Calculated properties

[DFT-r2SCAN] Y₃GaGe [Cmmm, no. 65]: average volume per atom = 24.9 Å³/atom
[DFT-r2SCAN] KO2 [C2/c]: density = 2.05 g/cm3, decomposition energy (negative if stable) = 56 meV atom⁻¹, cohesive energy = 3.07 eV per atom; vs experiment: KO2 (tetragonal, I4/mmm): density 2.14 g/cm³ (298 K)
[DFT-r2SCAN] ZrPdP [Pnma, no. 62]: total magnetic moment per atom = 0.00 μ_B/atom
[r2SCAN+rVV10] RhTeI [C2/m, no. 12]: total magnetic moment per atom = 0.00 μ_B/atom
[r2SCAN+U] NaMn₄O₈ [P4₂/m, no. 84], element: Na: calculated bandgap after full sodium extraction = 1.87 eV
[DFT-r2SCAN] HfTaCo₆Be₂B₂ [P6/mmm, no. 191]: bulk modulus = 212 GPa
[DFT-PBE] CaSnF₆ [Fm3̄m, no. 225]: density = 2.92 g/cm3, decomposition energy (negative if stable) = -124 meV atom⁻¹, cohesive energy = 4.57 eV per atom
[DFT-HSE06] CaCd(SeO₃)₂ [P2₁/c, no. 14]: calculated energy gap = 5.28 eV
[DFT-r2SCAN] Chevrel-phase Mo₃S₄, no spin: G = 30 GPa, Young's modulus (Y) = 78 GPa
[DFT-PBE] CaTiN₂ [R3̄m, no. 166]: calculated energy gap = 0.00 eV
[DFT-r2SCAN] HfCuGe [P63/mmc], no spin: formation energy from the elements = -0.48 eV per atom
[DFT-PBE] MgZnTe2 [I-42d]: density = 4.48 g/cm3, decomposition energy (negative if stable) = 12 meV atom⁻¹, cohesive energy = 2.52 eV per atom
[r2SCAN+rVV10] K₃Pt₃Sb₂ [R3̄m, no. 166]: density = 7.64 g/cm3, decomposition energy (negative if stable) = 57 meV atom⁻¹, cohesive energy = 3.78 eV per atom, electronic DOS g(EF) = 0.40 per eV per atom
[RPBE against the same mixture] CaZrTeO₆ [P312, no. 149], compare: mixture: RPBE reaction energy for formation from the competing phases = 19 meV atom⁻¹
[r2SCAN+rVV10] CdP₂ [Pna2₁, no. 33]: average volume per atom = 23.1 Å³/atom; vs experiment: volume 23.07 Å³/atom (diffraction)
[DFT-r2SCAN] Na₄NiFe₃O₈ [C2/m, no. 12]: total magnetic moment per atom = 0.38 μ_B/atom
[DFT-r2SCAN] MnPt₃O₆ [Cmmm, no. 65]: formation energy from the elements = -0.94 eV per atom
[DFT-PBE] Sc₂Fe₄Co₇ [R3̄m, no. 166]: average volume per atom = 12.6 Å³/atom
[r2SCAN+D4] H3IO2 [P21]: formation energy from the elements = -0.77 eV per atom
[DFT-r2SCAN] TaMn₄Co₁₀Ge₅ [R3̄m, no. 166]: density = 9.48 g/cm3, decomposition energy (negative if stable) = 20 meV atom⁻¹, cohesive energy = 4.65 eV per atom, electronic DOS g(EF) = 0.21 per eV per atom
[DFT-r2SCAN] rock salt NaF: density = 2.88 g/cm3, cohesive energy = 3.93 eV per atom; vs experiment: density 2.78 g/cm³ (villiaumite), cohesive energy 761 kJ/mol (heats of formation)
[DFT-r2SCAN] Ca₂LaF₇ [Imm2, no. 44]: density = 4.43 g/cm3, decomposition energy (negative if stable) = 65 meV atom⁻¹, cohesive energy = 5.71 eV per atom
[DFT-r2SCAN] MnPO4 [C2/c]: maximum local magnetic moment = 3.25 μB, volume magnetization μ0M = 0.71 T, ferromagnetic stabilization energy relative to the lowest competing magnetic order = 3 meV per magnetic atom
[DFT-r2SCAN] KCrBr₃ [Pnma, no. 62]: conduction-band effective mass = 1.27 m_0
[r2SCAN+rVV10] NaCuMnTe₂ [P3m1, no. 156]: average volume per atom = 24.9 Å³/atom
[r2SCAN+U+rVV10] Cs2FeCl5 [P4/mmm]: total magnetic moment per atom = 0.00 μ_B/atom
[an optimally tuned hybrid (PBE-based, with a spin-orbit correction)] Ac2O2Te [I4/mmm]: calculated direct–fundamental bandgap difference (optimally tuned hybrid functional) = 0.06 eV
[DFT-r2SCAN] CaLaAu₂Ge₂ [P6̄m2, no. 187]: G = 39 GPa, Young's modulus (Y) = 99 GPa
[DFT-PBE] calcite-type FeBO₃: formation energy from the elements = -1.77 eV per atom
[r2SCAN+rVV10] Na₂LiSb [P6₃/mmc, no. 194]: total magnetic moment per atom = 0.00 μ_B/atom
[DFT-HSE06] BeGeN2 [I-42d]: calculated energy gap = 4.46 eV; vs experiment: BeGeN2 (Pmc21): band gap 4.9 eV (powder, diffuse reflectance)
[r2SCAN+D3] LiCl·6H₂O [R3̄, no. 148]: formation energy from the elements = -1.15 eV per atom